Calculated properties

Within DFT (r2SCAN), ordered MoS₀.₇₅Se₀.₂₅Te (P3m1) is found to have a theoretical bandgap energy of 0.00 eV.
Within DFT (LDA), C₆H₆N₂O₂Se (P1̄) is found to have a theoretical bandgap energy of 2.43 eV.
rubidium indium bismuth bromide (Rb₂InBiBr₆) (Fm3̄m) was studied in M06-2X, where its theoretical bandgap energy equals 3.16 eV.
In experiments on unstrained AuSn (B8_1, P63/mmc), the band gap is 0 eV (a metal, no gap). Within HSEsol, δ-AuSn ((0001) biaxial strain, ε = -1%) is found to have a theoretical bandgap energy of 0.00 eV.
HfTi₂PdNi₃P₄ (Pm) was studied in LAK, where its theoretical bandgap energy equals 0.00 eV.
Ta2MnPd9 (I4/mmm) (I4/mmm order with 56% unlike pairs) was studied in hybrid DFT (HSE06), where its theoretical bandgap energy equals 0.00 eV.
In the lab, MgSe (zinc blende, F-43m) shows a band gap of 4.05 eV (300 K). Within DFT-PBEsol, magnesium selenide (MgSe) (R3m) is found to have a theoretical bandgap energy of 2.52 eV.
HfSi₃C₄ (Amm2) (Imm2 atomic arrangement with 42% mixed pairs) was studied in DFT (r2SCAN), where its theoretical bandgap energy equals 1.28 eV.
Within HSE06+D3, AgTlBr₂Cl₂ (Cm) is found to have a theoretical bandgap energy of 2.04 eV.
Cd₃SnSi₂O₈ (C2/m) (in the unit cell of Mg₃SnSi₂O₈) was studied in DFT-PBEsol, where its theoretical bandgap energy equals 1.78 eV.
niobium tungsten oxide (NbW₂O₆) (P4₂/mnm) was studied in hybrid DFT (HSE06), where its theoretical bandgap energy equals 0.00 eV.
La₃LuNi₄Sn₂ intermetallic (Amm2) was studied in SOGGA, where its theoretical bandgap energy equals 0.00 eV.
platinum iridium germanide (PtIr₂Ge₄) (R3̄m) was studied in HISS, where its theoretical bandgap energy equals 0.00 eV.
As measured, C18H10Cl2O2S2 (P-1) at ambient pressure has an optical gap of 2.08 eV (295 K, optical spectroscopy). C₁₈H₁₀Cl₂O₂S₂ (P1̄) (P = 4.5 GPa) was studied in GW (G0W0@HSE06), where its theoretical bandgap energy equals 2.78 eV.
Within HSE06+D3, C₁₄H₁₂N₂O₄ (P1̄) ((001) biaxial strain, ε = +0.8%) is found to have a theoretical bandgap energy of 4.18 eV.
Within DFT-PBEsol, uranium iron silicide (UFe₄Si₄) (I4/m) (remark: not the ground state) is found to have a theoretical bandgap energy of 0.00 eV.
Within DFT-PBEsol, Cu₂SnSe₂Te (Imm2) (in the unit cell of Cu₂SnS₂Te) is found to have a theoretical bandgap energy of 0.00 eV.
C₁₄H₁₀N₄S₄ (C2/m) was studied in HISS, where its theoretical bandgap energy equals 0.00 eV.
AlBNAs (P3m1) was studied in HLE17, where its theoretical bandgap energy equals 0.00 eV.
C₃H₃BrN₂O₃ (P2₁/m) (P = 2 GPa) was studied in HSE06+D3, where its theoretical bandgap energy equals 4.07 eV.
SrAg₂Hg₆ intermetallic (Immm) was studied in hybrid DFT (HSE06), where its theoretical bandgap energy equals 0.00 eV.
calcium gallium telluride (Ca₂GaTe₄) (P2₁/m) was studied in DFT-PBEsol, where its theoretical bandgap energy equals 0.00 eV.
Measurements on UCu2Ge2 (ThCr2Si2 type, I4/mmm) find a band gap of 0 eV (a metal, no gap). uranium copper germanide (UCu₂Ge₂) (P4/nmm) was studied in HSE12s, where its theoretical bandgap energy equals 0.00 eV.
Within DFT (r2SCAN), Li₁₀SiP₂Se₁₂ (P4₂mc) (uniaxial strain ∥ [100]: -0.5%) is found to have a theoretical bandgap energy of 1.84 eV.
Experiment gives HfMo2 (Laves) a band gap of 0 eV (a metal, no gap). Within HISS, HfMo2 (Fd-3m) is found to have a theoretical bandgap energy of 0.00 eV.
Cs₂AuBi intermetallic (Cmcm) ((001) biaxial strain, ε = +1.5%) was studied in DFT (r2SCAN), where its theoretical bandgap energy equals 1.13 eV.
CCl₃F₃Si (C2/m) was studied in DSH, where its theoretical bandgap energy equals 10.83 eV.
Within hybrid DFT (HSE06), zirconium copper phosphide (Zr₆CuP₂) (P6̄2m) is found to have a theoretical bandgap energy of 0.00 eV.
Within DFT (r2SCAN), Co4PtAl3 (P4mm) is found to have a theoretical bandgap energy of 0.00 eV.
In experiments on unstrained LaNi2AsN (Cmcm), the band gap is 0 eV (metallic, no gap). LaNi₂AsN (Cmcm) (shear strain of +4.5% between the [001] and [010] directions) was studied in DFT (r2SCAN), where its theoretical bandgap energy equals 0.00 eV.
Within DFT-PBEsol, CrCo2Sn (Fm-3m) (on the lattice of CrRh2Sn) is found to have a theoretical bandgap energy of 0.00 eV.
In₂NbSbO₈ (P2) was studied in hybrid DFT (HSE06), where its theoretical bandgap energy equals 4.17 eV.